DFT results

Compound, Symmetry, measured, Method, Remark, K_0 [GPa]
NaCl-type SnAs, -, -, GGA-PBEsol, -, 74
CdSnAs2, "P-4m2, No. 115", -, GGA-PBEsol, -, 55
Mn3CoNi4, "Cmmm, No. 65", -, MEAM (force field), doubtful: it relaxed to a cell whose proportions differ from the given one's by over 8%, 170
Cu, -, bulk modulus = 140 GPa (cold-drawn), GGA-PBEsol, -, 166
ordered Cd0.75Zn0.25Te, "P3m1, No. 156", -, rev-vdW-DF2, -, 39
Au2SnSe3, "Imm2, No. 44", -, PET-MAD-S 1.6 (machine-learned potential), -, 39
Bi2ScAlO6, P4/mmm, -, GGA-PBEsol, -, 182
Ni2Cu2In3Sn, Pmm2, -, PET-OMat-S (machine-learned potential), -, 83
PtIrSi, "F-43m, No. 216", -, PET-OMat-S (machine-learned potential), -, 224
WC, "F-43m, No. 216", "WC (WC-type (Bh), P-6m2): bulk modulus = 384 GPa (given as compressive modulus)", GGA-PBE, -, 263
β-GaN, -, "GaN (wurtzite, P63mc): bulk modulus = 195 GPa", GGA-PBE, -, 170
Mg2ScAl3O8, "R-3m, No. 166", -, rigid-ion Morse (force field), -, 195
PrLiOS, P4/nmm, -, CHGNet 0.3.0 (machine-learned potential), -, 60
WMo6, Fmmm, -, EAM (force field), -, 272
Ni, Fm-3m, bulk modulus = 186 GPa (isothermal), GGA-PBEsol, -, 228
RbAg3BrICl2, "P4/mmm, No. 123", -, GGA-PBEsol, -, 32
In3P2Sb, "P3m1, No. 156", -, PBE+D3(BJ), -, 55
LuNbO2, "R-3m, No. 166", -, MACE-MPA-0 (machine-learned potential), -, 205
Mn, "Fm-3m, No. 225", "Mn (I-43m): bulk modulus = 131 GPa (powder, X-ray diffraction in a diamond anvil cell to 42 GPa)", PBE+SOC, -, 289
V3S2, "R32, No. 155", -, GGA-PBE, -, 149
HgSnSeTe, "R3m, No. 160", -, SevenNet-l3i5 (machine-learned potential), -, 45
bronze-phase TiO2, -, "TiO2 (rutile, P42/mnm): bulk modulus = 206 GPa", MACE-MPA-0 (machine-learned potential), -, 167
La2AuZn, "P4/mmm, No. 123", -, PET-OMat-S (machine-learned potential), -, 51
CuAgCl2, P4/mmm, -, GGA-PBEsol, -, 64